- V3Mn2Si3 [P63/mcm], element: N: r2SCAN average binding energy per N atom in the voids 2.44 eV, volume expansion upon N insertion 2.8 %, E_hull of the N-filled phase (that phase excluded from the hull) 11 meV/atom, unsigned volume change on nitrogen uptake, per atom taken up 2.8 Å³
- alpha-PbO [P4/nmm, tetragonal]: r²SCAN+rVV10 V/N 19.8 Å³/atom; vs expt.: volume = 19.84 Å³/atom (diffraction)
- LiCo2O4 [C2/c, monoclinic]: r²SCAN+U total magnetic moment per atom 0.00 μB per atom
- AgGaGe2As4 [I-4]: r²SCAN+rVV10 total magnetic moment per atom 0.00 μB per atom
- CoRu [Pmma]: r2SCAN D_calc 10.95 g/cm3, energy relative to competing phases 183 meV/atom, cohesive energy 5.33 eV per atom, Fermi-level density of states 0.98 per eV per atom
- Ti3Ru2Ir3Si2O20 [Cmm2]: r²SCAN+U (remark: the magnetic order is undecided) total magnetic moment per atom 0.08 μB per atom
- Co5Pd3 [Pmmm, orthorhombic]: r2SCAN (remark: the magnetic order is undecided) total magnetic moment per atom 1.30 μB per atom
- Th2NiC [Cmcm, orthorhombic]: r2SCAN V/N 20.1 Å³/atom
- Cu3InAlBi3 [P3m1, trigonal]: r²SCAN+rVV10 enthalpy of formation 0.19 eV per atom
- Cr3O4 [I41/amd, tetragonal], transition: Néel: HSE06 fit to orders Curie–Weiss temperature ΘCW from a spin-model fit to HSE06 energies of magnetic orders -108 K
- CaTi5Ag [P1]: r2SCAN enthalpy of formation 0.05 eV per atom
- Sr2CrOsO6 [P4/nnc]: r²SCAN+U calculated band gap 0.95 eV
- Co2Pd7Te6 [C2, monoclinic]: r2SCAN largest local moment 1.73 μB, energy of the lowest non-ferromagnetic order relative to the ferromagnetic state -11 meV per magnetic atom
- CaGe2Bi2 [P21/m, monoclinic]: r2SCAN D_calc 7.00 g/cm3, energy relative to competing phases 50 meV/atom, cohesive energy 3.21 eV per atom, Fermi-level density of states 0.14 per eV per atom
- InThMo2N5 [Pm]: r2SCAN D_calc 8.76 g/cm3, energy relative to competing phases 137 meV/atom, cohesive energy 5.57 eV per atom, Fermi-level density of states 0.11 per eV per atom
- TiCrSi2 [Cmmm]: r2SCAN largest local moment 1.47 μB, saturation magnetisation μ_0M_s 0.00 T, absolute spin polarisation at the Fermi level 0.00 %, energy of the lowest non-ferromagnetic order relative to the ferromagnetic state -25 meV per magnetic atom
- Gd3Nb4O3 [Cm, monoclinic]: r2SCAN V/N 18.0 Å³/atom
- TiSe2S(201) surface [P21/m, monoclinic]: r²SCAN+rVV10 surface energy σ 0.29 J m⁻²
- Ga5TiO4 [P-1, triclinic]: r2SCAN D_calc 5.76 g/cm3, energy relative to competing phases 120 meV/atom, cohesive energy 4.61 eV per atom, Fermi-level density of states 0.16 per eV per atom
- CuGe12Si16P3 [P1]: r2SCAN total magnetic moment per atom 0.00 μB per atom
- La2InN3 [Cmc21]: the learned potential PET-MAD, at its own relaxed structure and not DFT's volume V after geometry optimisation with a machine-learned force field 19.05 Å³/atom, formation energy from a machine learning potential at its own optimized geometries -1.021 eV per atom, MLIP energy above competing phases (MLIP-relaxed structures) 90 meV/atom
- Y2IrSe5 [C2/m]: r²SCAN+rVV10 enthalpy of formation -1.49 eV per atom
- Mn2Pd5Au5 [C2/m, monoclinic]: r2SCAN enthalpy of formation -0.30 eV per atom
- Ga3Se4 [P-1, triclinic]: r²SCAN+rVV10 D_calc 5.01 g/cm3, energy relative to competing phases 31 meV/atom, cohesive energy 3.50 eV per atom